According to r2SCAN+U, RhVOF4 (P-1) has a ρ of 4.78 g/cm^3 and an energy relative to the most stable decomposition products of 25 meV/atom. At the DFT-r2SCAN level, Pd2HfO5 (P2/m) shows an E_form of -1.6 eV/atom. At the r2SCAN+rVV10 level, lead sulfide (Pb2S) (P-3m1) shows a net spin moment of 0.0 μB/atom. According to DFT-r2SCAN, WRe2Fe8Be4Si (P4/mmm) has a shear modulus G of 84 GPa and a Young's modulus of 215 GPa. When V2MoO8 (Cmm2) is measured, the volume is 13.18 Å³/atom (diffraction). At the r2SCAN+rVV10 level, vanadium molybdenum oxide (V2MoO8) (Pmn21) (NM calculation) shows a volume per atom of 13 Å^3/atom. In experiments on Mo2N (phase not stated), the formation enthalpy is -19.5 kcal/mol, or -0.2819 eV/atom (298 K). According to DFT-r2SCAN, Mo2N (Fd-3m) has an E_form of -0.3 eV/atom. According to DFT-r2SCAN, magnesium indium silicide (MgInSi) (Pnma) has an E_form of 0.1 eV/atom. At the r2SCAN+U level, MnCrBO4 (Pnma) shows an energy relative to the most stable decomposition products of 85 meV/atom. According to DFT-r2SCAN, double perovskite Ba2GdRuO6 has a maximum on-site magnetic moment of 6.82 μB, a net magnetization of 0.00 T and an energy of the lowest non-ferromagnetic order relative to the ferromagnetic state of -44.4 meV per magnetic atom. According to r2SCAN+rVV10, magnesium molybdenum fluoride (MgMoF8) (P4/mcc) has an E_form of -2.9 eV/atom. At the DFT-r2SCAN level, barium calcium ruthenium antimonide (Ba2CaRuSb3) (P1) shows an energy relative to the most stable decomposition products of 75 meV/atom, a cohesive energy of 3.83 eV/atom and an electronic DOS g(EF) of 0.25 per eV per atom. At the DFT-r2SCAN level, Sr3Sc3Sb4 (P4/m) shows a volume per atom of 31 Å^3/atom. According to r2SCAN+rVV10, YMgSiH (Pnma) has a net spin moment of 0.0 μB/atom. According to PBE0, Na2Ni3Mn2Sn2O10 (P-1) has an E_form of -1.7 eV/atom. At the DFT-r2SCAN level, MnFeGe (Pnma) shows a ρ of 7.63 g/cm^3, a cohesive energy of 4.08 eV/atom and an electronic DOS g(EF) of 0.311 per eV per atom. According to r2SCAN+rVV10, PtGa2SiS6 (P42/m) has a net spin moment of 0.0 μB/atom. According to DFT-PBEsol, V3Fe2C2 (I4/mmm) has a volume per atom of 10 Å^3/atom. At the r2SCAN+rVV10 level, bismuth iron molybdenum oxide (Bi2FeMoO7) (Cc) shows a net spin moment of 0.0 μB/atom. According to DFT-r2SCAN, D022 MoNi3 has a net spin moment of 0.0 μB/atom. According to r2SCAN+rVV10, Cu3PdSbSe5 (P1) has a volume per atom of 22 Å^3/atom. At the DFT-HSE06 level, Ga3RhO6 (R3) shows a calculated minimum direct band gap of 4.02 eV and a calculated electronic band gap Eg with SOC included of 3.77 eV. According to r2SCAN+rVV10, yttrium niobium palladium selenide (YNbPd2Se5) (P-1) has a net spin moment of 0.0 μB/atom. According to DFT-r2SCAN, silver magnesium indium sulfide (AgMg2InS4) (Cm) has a ρ of 3.52 g/cm^3, an energy relative to the most stable decomposition products of 37 meV/atom and a cohesive energy of 3.65 eV/atom. According to r2SCAN+rVV10, PtVSbS6 (P-1) has a ρ of 5.04 g/cm^3, an energy relative to the most stable decomposition products of 42 meV/atom and a cohesive energy of 4.14 eV/atom. At the DFT-r2SCAN level, copper gallium aluminum sulfide (Cu2GaAlS4) (I-4) shows a ρ of 3.96 g/cm^3, an energy relative to the most stable decomposition products of 1 meV/atom and a cohesive energy of 4.09 eV/atom. At the DFT-r2SCAN level, magnesium boride (Mg7B) (I4/mmm) shows an E_form of 0.2 eV/atom. According to DFT-HSE06, Y5AsP3 (Cmcm) has a ρ of 4.69 g/cm^3 and an energy relative to the most stable decomposition products of 15 meV/atom. At the derived from the RPA on the spins' coupling (on r2SCAN+U's orbitals) level, cobalt fluoride (CoF3) (Pnma) shows an EFM − E_AFM for the lowest antiparallel configuration (RPA) of 109 meV per magnetic atom. At the DFT-r2SCAN level, lithium mercury zinc iodide (Li2HgZnI4) (I-42m) shows a ρ of 4.50 g/cm^3, an energy relative to the most stable decomposition products of 104 meV/atom and a cohesive energy of 2.12 eV/atom. At the DFT-r2SCAN level, yttrium tantalum oxide (Y2TaO5) (P-1) shows a calculated minimum direct band gap of 0.87 eV. At the r2SCAN+D4 level, (C2H5ON)(As4O6) (P-1) shows a calculated E_gap of 4.1 eV. According to r2SCAN+U, cesium iron oxide (Cs13Fe17O32) (I-4) has a calculated E_gap of 1.5 eV.